Task: estimate the DFT-PBEsol result for Au2GaGd2P (#187) (at 4 GPa).
Answer: V/N 19.7 Å³/atom

Q: What does PBE+U give for CuMn3O8Y (#156)?
A: The V/N is 11.6 Å³/atom.

Q: What does EAM (force field) give for AuFePd6 (#123) (+1% biaxial strain in the (110) plane)?
A: The V/N is 14.8 Å³/atom.

Q: What does DFT-PBEsol give for Pb3Se2Te (I4/mmm)?
A: The V/N is 30.2 Å³/atom.

Task: estimate the SevenNet-l3i5 (machine-learned potential) result for AsSbSiZn (#160) (+1% biaxial strain in the (0001) plane).
Answer: V/N 25.4 Å³/atom

Q: What does PET-MAD-S 1.6 (machine-learned potential) give for Sc4InN5 (C2/m) (+1.6% biaxial strain in the (001) plane)?
A: The V/N is 11.8 Å³/atom.

Q: What does DFT-PBEsol give for ordered Nb0.5Ta0.5C (#166)?
A: The V/N is 11.0 Å³/atom.

Q: What does MACE-MPA-0 (machine-learned potential) give for CrLu2N2O2 (#187) (at 3 GPa)?
A: The V/N is 12.7 Å³/atom.

Task: estimate the PBE+D3(BJ) result for α-ZrNI (Pmmn).
Answer: V/N 23.9 Å³/atom

When Os (P63/mmc) is measured, the volume is 13.98 Å³/atom (diffraction).
Q: What does DFT (LDA) give for hcp Os?
A: The V/N is 13.7 Å³/atom.

Task: estimate the DFT-PBEsol result for TiBi2AlO6 (R-3) (+1.2% biaxial strain in the (0001) plane).
Answer: V/N 11.6 Å³/atom

Q: What does RPBE give for HfMoN2 (#187)?
A: The V/N is 11.0 Å³/atom.

Q: What does GFN1-xTB (tight binding) give for In2PAs (Pmn21) (+0.5% uniaxial strain along [100])?
A: The V/N is 27.3 Å³/atom.

Q: What does PET-OMAD-S (machine-learned potential) give for Al2GaSb3 (#156) (-2.4% uniaxial strain along [0001])?
A: The V/N is 28.5 Å³/atom.

Experimentally, La4O12Ti3 (R-3) has a volume of 12.33 Å³/atom (diffraction).
Task: estimate the DFT-PBE result for La4O12Ti3 (#148).
Answer: V/N 12.6 Å³/atom

Q: What does MACE-MPA-0 (machine-learned potential) give for B2CoFe (#11)?
A: The V/N is 7.8 Å³/atom.

Q: What does AM05 give for Ba2LaO6Ta (#123)?
A: The V/N is 16.4 Å³/atom.

Q: What does MACE-MPA-0 (machine-learned potential) give for F4KNaNi (#107) (-1.2% biaxial strain in the (001) plane)?
A: The V/N is 14.6 Å³/atom.

Q: What does DFT-r2SCAN give for ordered Mg0.5Zn0.5O (#166) (-4.5% biaxial strain in the (0001) plane)?
A: The V/N is 8.9 Å³/atom.

In the lab, unstrained AlSb (F-43m) shows a volume of 28.86 Å³/atom (diffraction).
Task: estimate the PBE+D3(BJ) result for AlSb (-1.6% uniaxial strain along [110]).
Answer: V/N 28.9 Å³/atom

Q: What does Stillinger-Weber (force field) give for CdHgZnTe3 (P3m1) (-3.6% biaxial strain in the (0001) plane)?
A: The V/N is 30.5 Å³/atom.

Task: estimate the MACE-MPA-0 (machine-learned potential) result for CdN2Ti2 (#99) (at 10 GPa).
Answer: V/N 15.5 Å³/atom

Experiment gives O2Ru (P42/mnm) a volume of 10.45 Å³/atom (diffraction).
Task: estimate the DFT-PBE result for O2Ru (#225).
Answer: V/N 9.5 Å³/atom

When Br3La (P63/m) is measured, the volume is 30.98 Å³/atom (diffraction).
Task: estimate the SevenNet-0 (machine-learned potential) result for hexagonal Br3La.
Answer: V/N 32.3 Å³/atom

Task: estimate the DFT (LDA) result for ordered Ba0.5Sr0.5HfO3 (#123).
Answer: V/N 13.7 Å³/atom

Task: estimate the PBE+D3 result for MgO2Sn (#99).
Answer: V/N 17.3 Å³/atom

Q: What does DFT-PBE give for AsAuK2 (#63) (-2% biaxial strain in the (001) plane)?
A: The V/N is 29.9 Å³/atom.

Q: What does PET-OMat-S (machine-learned potential) give for Ge3SeTe2 (#12) (at 2 GPa)?
A: The V/N is 24.7 Å³/atom.

Task: estimate the GFN1-xTB (tight binding) result for CGeSi2 (#115).
Answer: V/N 16.3 Å³/atom

Task: estimate the DFT-r2SCAN result for MnP-type AsRu.
Answer: V/N 15.2 Å³/atom

In experiments on LiNbO3 (R3c), the volume is 10.62 Å³/atom (293 K, diffraction).
Task: estimate the DFT (LDA) result for rhombohedral LiNbO3 (#161).
Answer: V/N 10.2 Å³/atom

Task: estimate the DFT-PBEsol result for PbSc2ZrO6 (P21/c).
Answer: V/N 13.6 Å³/atom